## In5Y4Sr(110) surface (space group P4/mmm), film 5.3 angstroms in thickness
DFT (PBEsol) results
surface formation energy: 0.91 J/m^2

## AuCd-type PtMo(110) surface, film 4.6 angstroms in thickness
hybrid DFT (HSE06) results
average DOS within approximately ±0.2 eV of the Fermi level: 0.646 states/eV per atom

## 1T-HfS2 (space group P-3m1), Co substituting for Hf, 1 in 9
rVV10 results
calculated largest Eg near the Fermi energy: 0.860 eV
calculated E_gap (HOMO-LUMO): 0.000 eV
measured: undoped HfS2 (P-3m1): band gap = 2.06 eV (20 K, transmittance and thermoreflectance)

## CuPS(010) surface (space group Pnma), film 8.8 angstroms in thickness
DFT (PBEsol) results
calculated energy band gap: 0.00 eV

## Ni2VNb5 (space group P-4m2)
DFT (r2SCAN) results
average DOS within approximately ±0.4 eV of the Fermi level: 1.146 states/eV per atom
G_Hill: 84.24 GPa
Young's modulus (Voigt–Reuss–Hill average): 220.6 GPa
formation energy referenced to the Pm-3n phases of V3Ni and Nb3Ni: 29.75 meV per atom
Poisson's ratio (Hill): 0.309
polycrystalline longitudinal sound velocity: 6.038 km s⁻¹

## MnAuK2Br6 (space group P-1), lead substituting for potassium (Pb_K), 1 out of 6
DFT (PBEsol) results
total spin moment per cell: 13 μB
largest atomic spin magnetic moment: 4.022 μB

## SnTiNb2S8 (space group C2), Bi substituting for Sn, 1 in 4
rVV10 results
average DOS within approximately ±0.4 eV of the Fermi level: 0.433 states/eV per atom

## YAl, (001) film, about 11 Å thick, with In for the outermost Al
DFT (PBEsol) results
vacuum work function: 3.65 eV

## BiPtBa (space group P-6m2), neutral interstitial hydrogen (H_i), calculated in a cell of 24 atoms
DFT (r2SCAN) results
average DOS within approximately ±0.4 eV of the Fermi level: 0.592 states/eV per atom

## V5Se4 (space group I4/m), cobalt substituting for vanadium (Co_V) (12-fold site), 1 out of 15
DFT (PBEsol) results
a: 9.107 angstrom
cell length c: 3.314 angstrom
avg. dopant–NN distance (12 neighbors): 2.619 angstrom
per-atom volume change ΔV/V0: -0.382 %

## T2-phase Ta5B2Ge
rev-vdW-DF2 results
average DOS within approximately ±0.4 eV of the Fermi level: 0.347 states/eV per atom

## NbHfN2 (space group P-6m2), phosphorus substituting for nitrogen (P_N) (next to 3 Hf and 3 Nb), 1 out of 24
PET-MAD-S 1.6 (machine-learned potential) results
substitutional energy: 3.69 eV

## K2SiP2 (space group Ibam), Ge substituting for Si, 1 in 6
vdW-DF-cx results
remark: doubtful: it includes the strain energy of another functional's geometry
substitutional energy: 0.57 eV

## Cu8Pt(001) surface (space group I4/mmm), film 3.6 angstroms in thickness
MEAM (force field) results
surface formation energy: 1.47 J/m^2

## FeTlBr4 (space group Pnna)
DFT (PBEsol) results
remark: not the ground state
mean atomic volume: 32.5 A^3/atom
measured: volume = 33.91 Å³/atom (diffraction)

## Zr3MgN4(100) surface (space group I4/mmm), film 11.3 angstroms in thickness
vdW-DF-cx results
vacuum work function: 2.14 eV